Computed values

GaBNSb [Pmn2_1] by WC (remark: doubtful: it includes the strain energy of another functional's geometry) → enthalpy of formation 0.03 eV/atom
RhCo [Pm-3m] by DFT (PBEsol) (remark: doubtful) → DOS within ~0.2 eV of EF 1.623 states/eV per atom, mean Fermi velocity ⟨vF⟩ 2.908 10⁵ m/s, maximum site-projected spin moment 2.019 Bohr magnetons, energy relative to the Pm phase 136.1 meV atom⁻¹
GeC5Si2 [Cm], +2% uniaxial strain along [100] by DFT (PBE) → cell volume per atom 9.8 A^3/atom
GeO, sheet by DFT (PBE) → CBM depth below vacuum 2.61 eV
GaSb by DFT (PBEsol) → lattice parameter along the a axis 6.110 angstrom, mass density 5.577 g/cm^3, mean nearest-neighbour distance 2.646 angstrom [lab value: a = 6.096 Å (zincblende, 298 K), density = 5610 kg/m³ (zincblende, 298 K)]
Al2PN [R3m] by PBE+D3(BJ) → cell volume per atom 14.9 A^3/atom
β′-MgAg by r2SCAN+rVV10 → cell volume per atom 17.8 A^3/atom [lab value: volume = 18.16 Å³/atom (diffraction)]
2H-ZnS by PBEsol+D3(BJ) → calculated band-gap energy 2.28 eV [lab value: band gap = 3.91 eV (2H, 2 K, gap at Gamma)]
δ-MoN [P63mc], -4.5% uniaxial strain along [0001] by r2SCAN meta-GGA → calculated band-gap energy 0.00 eV [lab value: unstrained MoN (hexagonal, ordered, P63mc): band gap = 0 eV (a metal, no gap)]
AgTaO3 [R-3c], +0.75% uniaxial strain along [0001] by DFT (PBEsol) (remark: without LO-TO splitting) → ω_max(Γ) 900 cm⁻¹
BaCd2CSe [P3m1], +2% biaxial strain in the (0001) plane, other dimensions held by DFT (PBE) → calculated band-gap energy 0.00 eV
NbAs [I4_1md] by PET-OMAD-S (machine-learned potential) → cell volume per atom 17.2 A^3/atom [lab value: volume = 17.39 Å³/atom (diffraction)]
ordered Na0.25Rb0.75H [Pmmm], Pmm2 order by r2SCAN meta-GGA → energy relative to the Pmmm ordering 0.000 meV atom⁻¹
Mn2Pt2GaBi [R3m], spins alternating (10-10) planes by DFT (PBE) → cell volume per atom 20.0 A^3/atom
MgIn3 [P4/mmm], started as P4/mmm by DFT (PBE) → min. optical phonon freq. at Γ (imag. as negative) 32.77 cm⁻¹
NaYBi6 [P4/mmm], +2.25% uniaxial strain along [001] by DFT-LDA → cell volume per atom 28.6 A^3/atom
PbSn3O8 [Cmmm] by SevenNet-0 (machine-learned potential) → enthalpy of formation -1.46 eV/atom
Al2CS [R3m] by r2SCAN+D3(BJ) (remark: doubtful: it includes the strain energy of another functional's geometry) → enthalpy of formation -0.63 eV/atom
Hf3CN2 [C2/m], -1% biaxial strain in the (001) plane by r2SCAN meta-GGA → cell volume per atom 11.6 A^3/atom
CuAl7 [C2/m], at 3 GPa by DFT (PBEsol) → lattice parameter along the a axis 9.595 angstrom, lattice parameter b 5.559 angstrom, unit cell dimension c 4.762 angstrom, mass density 3.498 g/cm^3, mean nearest-neighbour distance 2.725 angstrom
InAl2BAs4 [R3m] by DFT-LDA → cell volume per atom 21.3 A^3/atom
TiNbO4 [I-4m2], +2.4% biaxial strain in the (001) plane by CHGNet 0.3.0 (machine-learned potential) → energy relative to the unstrained structure 8.491 meV atom⁻¹, mean biaxial stress (tension positive) 4.217 GPa
MgS [P6_3mc] by DFT (PBEsol) (remark: without LO-TO splitting) → ω_max(Γ) 416 cm⁻¹ [lab value: MgS (Fm-3m): highest zone-centre phonon = 240 cm⁻¹ (infrared spectroscopy)]
Rb2Au2I5Cl [Cm], -3% biaxial strain in the (100) plane by DFT-LDA → electron effective mass 0.14 m_e